First-principles data

Compound	Symmetry	Case	Method	Result	expt.
chalcopyrite CuGaS2	-	biaxially strained by +1.5% in the (001) plane	GLLB-SC	theoretical energy gap 2.11 eV	unstrained CuGaS2 (I-42d): band gap 2.33 eV
MgO4W	I4_1/a	-	r²SCAN	direction-averaged optical dielectric constant 3.995; orientationally averaged refractive index in the long-wavelength limit 1.999	MgO4W (P2/c): refractive index 1.988 (at 633 nm, least principal value, prism coupler)
InMg2SrZn	I4mm	-	GGA-PBEsol	density of electronic states g(E) within roughly 0.2 eV on either side of the Fermi level 0.610 states/eV per atom; GH 13.23 GPa; E_Hill 35.66 GPa; elastic modulus C11 41.63 GPa; elastic modulus C12 37.67 GPa; elastic modulus C13 34.38 GPa	-
In2MgSe4	P-42m	-	GGA-PBEsol	heat of formation -0.71 eV/atom	-
MgPbSn2Te4	P2/m	+1.5% biaxial strain in the (001) plane	LDA	theoretical energy gap 0.00 eV	-
Mn3Pt	P6_3/mmc	with the lattice vectors of Mn3Pb	rev-vdW-DF2	density of electronic states g(E) within roughly 0.2 eV on either side of the Fermi level 0.938 states/eV per atom; spin polarisation near the Fermi level -62.93 %; maximum local spin moment 3.853 μB	unstrained Mn3Pt (phase not stated): ordered moment 3 μB (for Mn, triangular structure, neutron diffraction)
Hf7ZrAl4	Cm	-	r²SCAN	crystal density 9.861 g/cm3; mean NN distance 2.955 angstrom; unit-cell edge length a 10.86 angstrom; lattice constant b 9.499 angstrom; c 5.453 angstrom; lattice parameter β (conventional cell) 119.9 °	-
CsP3	I4/mcm	-	GGA-PBEsol	lowest Γ-point phonon frequency excluding acoustic modes (imaginary reported as negative) 16.58 cm⁻¹	-